Computed values

PET-MAD-S 1.6+D3(BJ) (machine-learned potential) predicts that Na$_2$LiBi (space group P6$_3$/mmc, #194) has a C$_{44}$ of 13.24 GPa, a Hill-averaged Poisson ratio of 0.175, a longitudinal wave velocity of the polycrystalline aggregate of 3.322 km s⁻¹, an aggregate shear-wave velocity V$_S$ of 2.085 km s⁻¹ and a Debye temperature derived from elastic moduli of 229.7 K.
PET-OMAD-S (machine-learned potential) predicts that CaYTiPt$_2$ (space group I$\bar{4}$m2, #119) has a C$_{44}$ of 16.00 GPa, a Hill-averaged Poisson ratio of 0.408, a longitudinal wave velocity of the polycrystalline aggregate of 3.760 km s⁻¹, an aggregate shear-wave velocity V$_S$ of 1.480 km s⁻¹ and a Debye temperature derived from elastic moduli of 177.1 K.
N12 gives LiNbOsPb (space group F-43m) a C$_{44}$ of 82.40 GPa, a Hill-averaged Poisson ratio of 0.322, a longitudinal wave velocity of the polycrystalline aggregate of 4.486 km s⁻¹, an aggregate shear-wave velocity V$_S$ of 2.301 km s⁻¹ and a Debye temperature derived from elastic moduli of 303.5 K.
HSEsol gives TiMnRhGe (space group F$\bar{4}$3m, #216) a C$_{44}$ of 148.6 GPa, a Hill-averaged Poisson ratio of 0.255, a longitudinal wave velocity of the polycrystalline aggregate of 6.913 km s⁻¹, an aggregate shear-wave velocity V$_S$ of 3.962 km s⁻¹ and a Debye temperature derived from elastic moduli of 561.6 K.
PET-MAD-S 1.6 (machine-learned potential) gives Pt$_3$Ag$_2$Cu (space group P$\bar{3}$m1, #164) a C$_{44}$ of 28.89 GPa, a Hill-averaged Poisson ratio of 0.357, a longitudinal wave velocity of the polycrystalline aggregate of 3.934 km s⁻¹, an aggregate shear-wave velocity V$_S$ of 1.857 km s⁻¹ and a Debye temperature derived from elastic moduli of 250.7 K.
GGA-PBEsol gives PtS (space group P42/mmc) a C$_{44}$ of 28.50 GPa, a Hill-averaged Poisson ratio of 0.395, a longitudinal wave velocity of the polycrystalline aggregate of 4.343 km s⁻¹, an aggregate shear-wave velocity V$_S$ of 1.812 km s⁻¹ and a Debye temperature derived from elastic moduli of 231.6 K.
PET-MAD-S 1.6 (machine-learned potential) predicts that Ag$_2$LaPtGa (space group I4mm, #107) has a C$_{44}$ of 34.82 GPa, a Hill-averaged Poisson ratio of 0.361, a longitudinal wave velocity of the polycrystalline aggregate of 3.645 km s⁻¹, an aggregate shear-wave velocity V$_S$ of 1.700 km s⁻¹ and a Debye temperature derived from elastic moduli of 207.8 K.
PET-OMAD-S (machine-learned potential) gives Pd$_2$Au$_2$Al (space group I4/mmm, #139) a C$_{44}$ of 63.29 GPa, a Hill-averaged Poisson ratio of 0.390, a longitudinal wave velocity of the polycrystalline aggregate of 3.977 km s⁻¹, an aggregate shear-wave velocity V$_S$ of 1.690 km s⁻¹ and a Debye temperature derived from elastic moduli of 229.4 K.
PET-MAD-S 1.6+D3(BJ) (machine-learned potential) gives RbRhTe$_2$ (space group R3m, #160) a C$_{44}$ of 26.51 GPa, a Hill-averaged Poisson ratio of 0.274, a longitudinal wave velocity of the polycrystalline aggregate of 3.554 km s⁻¹, an aggregate shear-wave velocity V$_S$ of 1.983 km s⁻¹ and a Debye temperature derived from elastic moduli of 215.0 K.
PET-OMat-S (machine-learned potential) predicts that LaPtNiAl (space group R3m, #160) has a C$_{44}$ of 20.70 GPa, a Hill-averaged Poisson ratio of 0.340, a longitudinal wave velocity of the polycrystalline aggregate of 3.832 km s⁻¹, an aggregate shear-wave velocity V$_S$ of 1.889 km s⁻¹ and a Debye temperature derived from elastic moduli of 232.3 K.
MACE-MPA-0 (machine-learned potential) predicts that CaTi$_2$Ir$_2$ (space group I4/mmm, #139) has a C$_{44}$ of 33.35 GPa, a Hill-averaged Poisson ratio of 0.362, a longitudinal wave velocity of the polycrystalline aggregate of 4.299 km s⁻¹, an aggregate shear-wave velocity V$_S$ of 1.996 km s⁻¹ and a Debye temperature derived from elastic moduli of 248.2 K.
PET-OMat-S+D3(BJ) (machine-learned potential) predicts that Cd$_4$Zn$_2$STe$_5$ (space group P3m1, #156) has a C$_{44}$ of 12.57 GPa, a Hill-averaged Poisson ratio of 0.362, a longitudinal wave velocity of the polycrystalline aggregate of 3.277 km s⁻¹, an aggregate shear-wave velocity V$_S$ of 1.524 km s⁻¹ and a Debye temperature derived from elastic moduli of 162.7 K.
PET-OMAD-S (machine-learned potential) gives PtAgCu (space group I4mm, #107) a C$_{44}$ of 75.73 GPa, a Hill-averaged Poisson ratio of 0.357, a longitudinal wave velocity of the polycrystalline aggregate of 4.095 km s⁻¹, an aggregate shear-wave velocity V$_S$ of 1.932 km s⁻¹ and a Debye temperature derived from elastic moduli of 266.8 K.
PET-MAD-S 1.6+D3(BJ) (machine-learned potential) gives SrMg2F6 (space group P-31m) a C$_{44}$ of 49.21 GPa, a Hill-averaged Poisson ratio of 0.296, a longitudinal wave velocity of the polycrystalline aggregate of 6.084 km s⁻¹, an aggregate shear-wave velocity V$_S$ of 3.275 km s⁻¹ and a Debye temperature derived from elastic moduli of 457.4 K.
When MgYCo4 (F-43m) is measured, the ordered moment is 1 μB (for Co, spontaneous magnetization per Co atom). GGA-PBEsol predicts that MgYCo$_4$ (space group F$\bar{4}$3m, #216) has a C$_{44}$ of 55.06 GPa, a max. atomic spin moment m$_s$ of 1.301 μ_B, a Hill-averaged Poisson ratio of 0.356, a longitudinal wave velocity of the polycrystalline aggregate of 5.293 km s⁻¹, an aggregate shear-wave velocity V$_S$ of 2.502 km s⁻¹ and a Debye temperature derived from elastic moduli of 349.8 K.
PET-OMAD-S (machine-learned potential) predicts that YZr2Rh3 (space group P4/mmm) has a C$_{44}$ of 36.93 GPa, a Hill-averaged Poisson ratio of 0.383, a longitudinal wave velocity of the polycrystalline aggregate of 4.506 km s⁻¹, an aggregate shear-wave velocity V$_S$ of 1.965 km s⁻¹ and a Debye temperature derived from elastic moduli of 252.0 K.
PET-OMAD-S (machine-learned potential) predicts that CsNa$_2$LaCl$_6$ (space group R3, #146) has a C$_{44}$ of 7.93 GPa, a Hill-averaged Poisson ratio of 0.307, a longitudinal wave velocity of the polycrystalline aggregate of 2.859 km s⁻¹, an aggregate shear-wave velocity V$_S$ of 1.508 km s⁻¹ and a Debye temperature derived from elastic moduli of 161.8 K.
GGA-PBEsol predicts that Lu$_6$TaO$_{12}$ (space group R$\bar{3}$, #148) has a C$_{44}$ of 69.26 GPa, a highest Γ-point phonon frequency of the simulation cell of 763.3 cm^-1, a Hill-averaged Poisson ratio of 0.313, a longitudinal wave velocity of the polycrystalline aggregate of 5.211 km s⁻¹, an aggregate shear-wave velocity V$_S$ of 2.718 km s⁻¹ and a Debye temperature derived from elastic moduli of 389.3 K.
PET-OMAD-S (machine-learned potential) predicts that CsRbMg$_2$P$_2$ (space group P4mm, #99) has a C$_{44}$ of 12.09 GPa, a Hill-averaged Poisson ratio of 0.214, a longitudinal wave velocity of the polycrystalline aggregate of 3.741 km s⁻¹, an aggregate shear-wave velocity V$_S$ of 2.257 km s⁻¹ and a Debye temperature derived from elastic moduli of 247.2 K.
PET-OMat-S+D3(BJ) (machine-learned potential) predicts that Li$_2$AcBS$_4$ (space group I$\bar{4}$2m, #121) has a C$_{44}$ of 30.20 GPa, a Hill-averaged Poisson ratio of 0.294, a longitudinal wave velocity of the polycrystalline aggregate of 5.157 km s⁻¹, an aggregate shear-wave velocity V$_S$ of 2.785 km s⁻¹ and a Debye temperature derived from elastic moduli of 353.4 K.
PET-OMat-S (machine-learned potential) predicts that CsRbZnSe (space group F$\bar{4}$3m, #216) has a C$_{44}$ of 7.75 GPa, a Hill-averaged Poisson ratio of 0.286, a longitudinal wave velocity of the polycrystalline aggregate of 2.358 km s⁻¹, an aggregate shear-wave velocity V$_S$ of 1.291 km s⁻¹ and a Debye temperature derived from elastic moduli of 126.7 K.
MACE-MPA-0 (machine-learned potential) gives NiAg$_8$ (space group I4/mmm, #139) a C$_{44}$ of 46.02 GPa, a Hill-averaged Poisson ratio of 0.352, a longitudinal wave velocity of the polycrystalline aggregate of 3.588 km s⁻¹, an aggregate shear-wave velocity V$_S$ of 1.716 km s⁻¹ and a Debye temperature derived from elastic moduli of 222.5 K.
SevenNet-l3i5 (machine-learned potential) gives Dy$_2$ScInO (space group P4/mmm, #123) a C$_{44}$ of 44.48 GPa, a Hill-averaged Poisson ratio of 0.343, a longitudinal wave velocity of the polycrystalline aggregate of 4.294 km s⁻¹, an aggregate shear-wave velocity V$_S$ of 2.101 km s⁻¹ and a Debye temperature derived from elastic moduli of 255.5 K.
PET-OMAD-S (machine-learned potential) gives Y$_4$CS$_3$ (space group I4/mmm, #139) a C$_{44}$ of 40.00 GPa, a Hill-averaged Poisson ratio of 0.237, a longitudinal wave velocity of the polycrystalline aggregate of 5.932 km s⁻¹, an aggregate shear-wave velocity V$_S$ of 3.485 km s⁻¹ and a Debye temperature derived from elastic moduli of 427.8 K.
PET-OMat-S (machine-learned potential) gives Nb$_8$Cu (space group I4/mmm, #139) a C$_{44}$ of 34.33 GPa, a Hill-averaged Poisson ratio of 0.398, a longitudinal wave velocity of the polycrystalline aggregate of 5.112 km s⁻¹, an aggregate shear-wave velocity V$_S$ of 2.105 km s⁻¹ and a Debye temperature derived from elastic moduli of 272.0 K.
PET-OMat-S (machine-learned potential) predicts that Ti$_4$NiZn (space group P4/mmm, #123) has a C$_{44}$ of 85.69 GPa, a Hill-averaged Poisson ratio of 0.317, a longitudinal wave velocity of the polycrystalline aggregate of 5.682 km s⁻¹, an aggregate shear-wave velocity V$_S$ of 2.943 km s⁻¹ and a Debye temperature derived from elastic moduli of 393.5 K.
PET-OMat-S (machine-learned potential) predicts that kesterite copper cadmium germanium sulfide has a C$_{44}$ of 37.69 GPa, a highest Γ-point phonon frequency of the simulation cell of 332.8 cm^-1, a Hill-averaged Poisson ratio of 0.321, a longitudinal wave velocity of the polycrystalline aggregate of 4.815 km s⁻¹, an aggregate shear-wave velocity V$_S$ of 2.471 km s⁻¹ and a Debye temperature derived from elastic moduli of 301.8 K.
GGA-PBEsol predicts that RuCuAl$_2$ (space group P6$_3$mc, #186) has a C$_{44}$ of 33.18 GPa, a Hill-averaged Poisson ratio of 0.332, a longitudinal wave velocity of the polycrystalline aggregate of 5.898 km s⁻¹, an aggregate shear-wave velocity V$_S$ of 2.956 km s⁻¹ and a Debye temperature derived from elastic moduli of 407.4 K.
SevenNet-l3i5 (machine-learned potential) gives CaSc2Pd3 (space group P4/mmm) a C$_{44}$ of 17.39 GPa, a Hill-averaged Poisson ratio of 0.386, a longitudinal wave velocity of the polycrystalline aggregate of 4.161 km s⁻¹, an aggregate shear-wave velocity V$_S$ of 1.791 km s⁻¹ and a Debye temperature derived from elastic moduli of 223.4 K.
PET-OMAD-S (machine-learned potential) predicts that CuSiAsS (space group R3m, #160) has a C$_{44}$ of 30.91 GPa, a Hill-averaged Poisson ratio of 0.301, a longitudinal wave velocity of the polycrystalline aggregate of 5.487 km s⁻¹, an aggregate shear-wave velocity V$_S$ of 2.927 km s⁻¹ and a Debye temperature derived from elastic moduli of 366.6 K.
Stillinger-Weber (force field) gives Cd5ZnS2Te4 (space group P3m1) a C$_{44}$ of 22.93 GPa, a Hill-averaged Poisson ratio of 0.288, a longitudinal wave velocity of the polycrystalline aggregate of 3.824 km s⁻¹, an aggregate shear-wave velocity V$_S$ of 2.086 km s⁻¹ and a Debye temperature derived from elastic moduli of 223.5 K.
PET-OMAD-S (machine-learned potential) predicts that Sc$_3$InY$_2$N$_6$ (space group P3m1, #156) has a C$_{44}$ of 108.4 GPa, a Hill-averaged Poisson ratio of 0.230, a longitudinal wave velocity of the polycrystalline aggregate of 7.766 km s⁻¹, an aggregate shear-wave velocity V$_S$ of 4.598 km s⁻¹ and a Debye temperature derived from elastic moduli of 655.0 K.